Compound & Space group & Case & Theory & Remark & Result & measured \\
\hline
W$_2$Mo$_2$Ru$_3$Pt & Cmm2 & - & hybrid DFT (HSE06) & - & density of electronic states g(E) within roughly 0.2 eV on either side of the Fermi level 0.729 states/eV per atom & - \\
HgScAu$_2$Si$_2$ & P-6m2 & +4.5% (0001) biaxial strain & hybrid DFT (HSE06) & - & calculated energy band gap 0.0 eV & - \\
Ba$_3$CaBiTe$_2$Br & Immm & - & hybrid DFT (HSE06) & - & mean separation ⟨d⟩ between calcium and its 6 closest neighbors 3.387 angstrom & - \\
V$_8$NiPd & Cmmm & - & DFT (r2SCAN) & - & mean separation ⟨d⟩ between nickel and its 14 closest neighbors 2.764 angstrom & - \\
L12 Pt$_3$Al & - & +1.6% (110) biaxial strain & DFT (r2SCAN) & - & lowest optical phonon frequency at Γ (imaginary shown as negative) 83.78 cm-1 & - \\
NaLiS & P4/nmm & - & PET-OMAD-S (machine-learned potential) & - & elastic stiffness c44 25.53 GPa; ν$_H$ 0.211; longitudinal acoustic velocity (polycrystalline average) 5.916 km/s; isotropic aggregate V$_S$ 3.580 km/s; elastic-constant Debye temperature T$_D$ 455.9 K & - \\
CoNi$_2$Ga & P4/mmm & - & DFT-LDA & - & calculated energy band gap 0.0 eV & - \\
Sc2RhPt & P4/mmm & - & r²SCAN+rVV10 & - & average volume per atom 17 Å³/atom & - \\
Na2YAgIBr5 & P1 & - & MACE-MPA-0 (machine-learned potential) & doubtful: the cell and its end members may not have kept one structure & mixing energy relative to Na$_2$YAgI$_6$ and Na$_2$YAgBr$_6$ in the R3 structure -6.402 meV per atom & - \\
Zr3GeO8 & C2/m & - & DFT (PBEsol) & - & lowest optical phonon frequency at Γ (imaginary shown as negative) 51.02 cm-1; mean electronic dielectric constant ε$_∞$ 5.106; zero-frequency electronic refractive index (directional average) 2.260 & - \\
B3 BeTe & - & - & DFT (r2SCAN) & without LO-TO splitting & highest-frequency Γ mode without LO–TO splitting 456 cm-1 & BeTe (F-43m): highest zone-centre phonon 461 cm⁻¹ (film, Raman scattering) \\
Ga$_3$BN$_2$As$_2$ & Cm & - & DFT (PBEsol) & - & average volume per atom 15 Å³/atom & - \\
GaSnSb & P-3m1 & ε = +3% along [1-100], all other strain components zero & DFT (r2SCAN) & - & average nearest-neighbour interatomic distance 2.672 angstrom; minimum first-shell distance around Sb 2.744 angstrom; largest Sb–ligand distance in the first coordination shell 2.840 angstrom & - \\
Mg$_3$Zn$_2$Te$_5$ & I-4m2 & in the unit cell of Cd$_3$Zn$_2$Te$_5$ & hybrid DFT (HSE06) & - & calculated E$_g$ (direct) 2.485 eV & - \\
GeO2 & Pna21 & - & hybrid DFT (HSE06) & - & calculated E$_g$ (direct) 5.779 eV & GeO2 (rutile, P42/mnm): band gap 4.68 eV \\
AuGaSe$_2$ & P-4m2 & - & hybrid DFT (HSE06) & - & average volume per atom 25 Å³/atom & - \\
AgIr$_2$CuAl$_4$ & P4mm & - & DFT (r2SCAN) & - & density 9.823 g cm⁻³; average nearest-neighbour interatomic distance 2.594 angstrom; unit-cell edge length a 2.944 angstrom; lattice parameter c 12.94 angstrom; average Ag-site bond length (14 nearest neighbors) 2.938 angstrom & - \\
LiAg2Al3O6 & C2/m & - & AM05 & - & hole conductivity effective mass (directional harmonic mean) 1.600 m_0 & - \\
La$_3$SbBi$_2$ & Immm & - & hybrid DFT (HSE06) & - & density of electronic states g(E) within roughly 0.4 eV on either side of the Fermi level 0.102 states/eV per atom & - \\
BaScAgSe$_3$ & Cmcm & - & DFT (PBEsol) & doubtful & static relative permittivity 25 & - \\
Al$_2$Ga$_3$P$_3$Se$_3$ & Pm & - & MACE-MPA-0 (machine-learned potential) & - & E$_{form}$ -0.6 eV/atom & - \\
RbScO2 & I-42d & on the lattice of RbAlO2 & evGW0@PBEsol & - & calculated energy band gap 6.2 eV & - \\
Na2PdH6 & Fm-3m & +2% uniaxial strain along [001] & DFT (r2SCAN) & without LO-TO splitting & highest-frequency Γ mode without LO–TO splitting 2003 cm-1 & - \\
Sr4Au2N & I4/mmm & - & DFT (r2SCAN) & - & calculated energy band gap 0.0 eV & - \\